Simulation summary

PET-MAD-S 1.6 (machine-learned potential) run on BaAsF [Cmcm], +1% biaxial strain in the (001) plane finished: energy relative to the unstrained cell = 1.417 meV/atom, mean in-plane stress, positive in tension = 0.906 GPa
DFT (LDA) run on AuGaS2 [No. 122] finished: volume = 21 Å³/atom
PET-OMat-S (machine-learned potential) run on Au2AgGa [No. 139] (remark: doubtful: it relaxed to a cell whose proportions differ from the given one's by over 8%) finished: elastic constant C11 = 74.37 GPa, elastic constant C12 = 126.9 GPa, elastic constant C13 = 90.21 GPa, elastic constant C33 = 100.5 GPa, elastic constant C44 = 18.33 GPa
DFT (LDA) run on Ca5SSe4 [No. 71] (remark: doubtful: it includes the strain energy of another functional's geometry) finished: formation energy = -2.1 eV/atom
vdW-DF2 run on bismuth orthotantalate (BiTaO4) [No. 5] finished: median energy of the optical transitions = 5.912 eV
hybrid DFT (HSE06) run on Zr2AuAl3 [No. 166] finished: elastic constant C33 = 267.8 GPa, elastic constant C44 = 83.06 GPa, Poisson's ratio (Hill average) = 0.225, longitudinal speed of sound in a polycrystal = 5.914 km/s, transverse speed of sound in a polycrystal = 3.523 km/s, elastic Debye temperature = 446.1 K
MACE-MPA-0 (machine-learned potential) run on V3PtN [No. 47] finished: formation energy = -0.8 eV/atom
DFT (LDA) run on Cs2MgI2Cl2 [No. 139], uniaxial [100] strain of -2.25% (remark: without LO-TO splitting) finished: highest zone-center phonon frequency = 234 cm-1
PBEsol+DMFT run on Sc6Ir3RuTl2 [No. 107] finished: largest lasting moment of a d shell in the paramagnet = 0.046 μB, largest instantaneous moment of a d shell = 1.444 μB, mass enhancement of the quasiparticles = 1.011
DFT (PBEsol) run on YScZn4 [No. 12], using the YScAg4 cell parameters finished: lowest optical phonon at the zone centre (negative if imaginary) = -49.22 cm⁻¹
DFT (r2SCAN) run on HgCu4 [No. 87], uniaxial [110] strain of +2% (remark: without LO-TO splitting) finished: highest zone-center phonon frequency = 195 cm-1
r²SCAN+D3(BJ)-ATM run on MgZnPtO4 [No. 74] finished: mean electronic relative permittivity = 4.882, long-wavelength refractive index (mean over directions) = 2.209
RS-DDH run on vacancy-ordered double perovskite rubidium hexachlorostannate(IV), uniaxial [001] strain of -1% finished: computed smallest direct gap = 5.455 eV; vs measured: unstrained Rb2SnCl6 (Fm-3m): optical gap 4.42 eV (powder, diffuse reflectance)
hybrid DFT (HSE06) run on HfTiMoNi [P4mm] finished: density of states within about 0.2 eV of the Fermi level = 0.639 states/eV per atom, mean Fermi velocity = 4.392 10⁵ m/s
r²SCAN+D3(BJ) run on Hf3Te2 [No. 139], +1.5% biaxial (001) strain at constant perpendicular cell length finished: mean distance to the nearest neighbour = 2.956 Å, shortest distance from Te to its first shell of neighbours = 2.947 Å, longest distance from Te to its first shell of neighbours = 2.991 Å
r²SCAN+rVV10 run on IrNiGe [No. 129] finished: volume = 13 Å³/atom
PET-OMat-S (machine-learned potential) run on CoRh3As4 [No. 6] finished: shear modulus (Hill average) = 58.73 GPa, Young's modulus (Hill average) = 156.2 GPa, highest zone-centre vibration of the computed cell = 269.4 cm⁻¹, energy of mixing from RhAs and CoAs in the Pnma structure = 15.12 meV/atom, Poisson's ratio (Hill average) = 0.330, longitudinal speed of sound in a polycrystal = 5.068 km/s
PET-MAD-S 1.6 (machine-learned potential) run on Hg3S2Se [No. 44] finished: bulk modulus = 51 GPa
revM11 run on CoPtF6 [No. 148] finished: largest spin moment on one atom = 2.803 μB
optB86b-vdW run on Ca4Mg4Sn3Ge [No. 107] (remark: doubtful: it includes the strain energy of another functional's geometry) finished: energy of mixing from CaMgSn and CaMgGe in the P4/nmm structure = 9.144 meV/atom
PET-OMat-S (machine-learned potential) run on La2NiCuGe2 [P-6m2] (remark: without LO-TO splitting) finished: highest zone-center phonon frequency = 215 cm-1
DFT (LDA) run on MgHg3S4 [No. 12] (remark: doubtful: it includes the strain energy of another functional's geometry) finished: formation energy = -0.5 eV/atom
PET-OMat-S (machine-learned potential) run on Ti3FeAl4 [P4/mmm] finished: elastic constant C44 = 111.4 GPa, Poisson's ratio (Hill average) = 0.245, longitudinal speed of sound in a polycrystal = 7.100 km/s, transverse speed of sound in a polycrystal = 4.126 km/s, elastic Debye temperature = 550.9 K
DFT (r2SCAN) run on La2InSn3Al4 [No. 38] (remark: doubtful: it relaxed to a cell whose proportions differ from the given one's by over 8%) finished: density of states within about 0.2 eV of the Fermi level = 0.423 states/eV per atom
DFT (PBEsol) run on Cd2Mg5Te7 [No. 160] finished: volume = 34 Å³/atom
HSE12 run on Zr6AgIn [No. 200] finished: lowest optical phonon at the zone centre (negative if imaginary) = 92.17 cm⁻¹
SevenNet-0 (machine-learned potential) run on TiTa2C3 [No. 71] finished: formation energy = -0.8 eV/atom
r²SCAN+SOC run on LiAgPbF6 [No. 149] (remark: doubtful) finished: hole mass (harmonic mean over directions) = 5.597 m_e
DFT (PBEsol) run on Ca2MgRu2 [No. 71] finished: computed band gap = 0.0 eV
DFT (PBEsol) run on SrCa2Se3 [No. 164] finished: formation energy = -2.0 eV/atom
DFT (r2SCAN) run on SrMnF6 [No. 166] finished: lowest optical phonon at the zone centre (negative if imaginary) = -44.13 cm⁻¹
DFT (r2SCAN) run on MgAl2GeN4 [No. 121] finished: lowest optical phonon at the zone centre (negative if imaginary) = 291.9 cm⁻¹, mean electronic relative permittivity = 4.488, long-wavelength refractive index (mean over directions) = 2.119, birefringence (extraordinary less ordinary index) = 0.048